{"formula": "Sr2BiO4", "sg": "Pbam", "xc": "r2SCAN", "bulk elastic modulus [GPa]": 99}
{"formula": "CaCu4Cd2", "sg": "I4/mmm", "xc": "r2SCAN", "net spin moment [Bohr magnetons per atom]": 0.00}
{"formula": "manganese monoxide (MnO)", "sg": "I-4m2", "xc": "r2SCAN", "average volume per atom [Å^3/atom]": 12.8, "experimental value": "MnO (Fm-3m): volume 10.98 Å³/atom (diffraction)"}
{"formula": "Dy2MgTiO6", "sg": "Pm", "xc": "r2SCAN", "remark": "4f levels left out", "calculated energy gap [eV]": 3.59}
{"formula": "VRuP", "sg": "F-43m", "case": "(331) surface plane", "xc": "r2SCAN", "remark": "may be polar", "γ_surf [J m⁻²]": 2.18}
{"formula": "Ba3SrSc2Ta2O12", "sg": "Pn-3m", "xc": "r2SCAN", "optical dielectric constant": 4.49, "frequency of the lowest Γ-point optical mode [cm^-1]": 63, "highest zone-centre vibrational frequency including the LO shift [cm^-1]": 828, "average polar-mode frequency ⟨ω⟩ [cm^-1]": 110, "lowest principal static relative permittivity": 47.8}
{"formula": "C14 WBe2", "sg": "P63/mmc", "xc": "r2SCAN", "bulk elastic modulus [GPa]": 227}
{"formula": "gallium(II) selenide (GaSe)", "sg": "I4/mcm", "xc": "r2SCAN with independent particles and HSE06's gap", "spread in the absorption edge across light polarizations [eV]": 0.59, "independent-particle electronic dielectric constant": 9.97, "theoretical maximum solar cell efficiency for a film 500 nm thick [%]": 4.4, "α(589 nm) [per μm]": 1.50, "experimental value": "GaSe (phase not stated): electronic permittivity 7.443 (high frequency)"}
{"formula": "WC-type molybdenum mononitride", "sg": "P-6m2", "xc": "r2SCAN+rVV10, from the optical spectrum", "free-carrier plasma energy [eV]": 7.85}
{"formula": "FeBe4B", "sg": "R3m", "xc": "LDA", "bulk elastic modulus [GPa]": 203}
{"formula": "tellurium dioxide (TeO2)", "sg": "Pca21", "xc": "HSE06+D3", "calculated minimum vertical gap between the valence and conduction bands [eV]": 3.61, "calculated energy gap including spin-orbit interaction [eV]": 3.16, "ρ_calc [g/cm³]": 6.13, "decomposition energy ΔE_d (compound minus competing phases) [meV atom⁻¹]": 77, "experimental value": "TeO2 (P41212): band gap 3.58 eV (powder, 295 K, diffuse reflectance); TeO2 (alpha-TeO2 (paratellurite), P41212): smallest direct gap 3.79 eV (powder, diffuse reflectance spectroscopy); TeO2 (α, P41212): density 6.02 g/cm³"}
{"formula": "Be4B6O12S", "sg": "P63mc", "xc": "r2SCAN", "bulk elastic modulus [GPa]": 184}
{"formula": "Ca2OBr2", "sg": "P21/m", "xc": "r2SCAN", "ρ_calc [g/cm³]": 3.24, "decomposition energy ΔE_d (compound minus competing phases) [meV atom⁻¹]": 20, "cohesive energy [eV atom⁻¹]": 4.59}
{"formula": "CaCoIr3Sn2Sb10", "sg": "P1", "xc": "r2SCAN", "calculated minimum vertical gap between the valence and conduction bands [eV]": 0.13}
{"formula": "KInSiTe4", "sg": "I222", "xc": "HSE06", "calculated minimum vertical gap between the valence and conduction bands [eV]": 1.47}
{"formula": "LiMgHf", "sg": "P4/nmm", "xc": "G0W0@r2SCAN", "G0W0 electron lifetime at 2 eV [fs]": 5.3, "electron IMFP at 2 eV (G0W0) [nm]": 2.2, "electron IMFP at 5 eV (G0W0) [nm]": 0.6, "G0W0 hole lifetime at 2 eV [fs]": 3.7, "G0W0 hole inelastic mean free path at 2 eV [nm]": 1.5}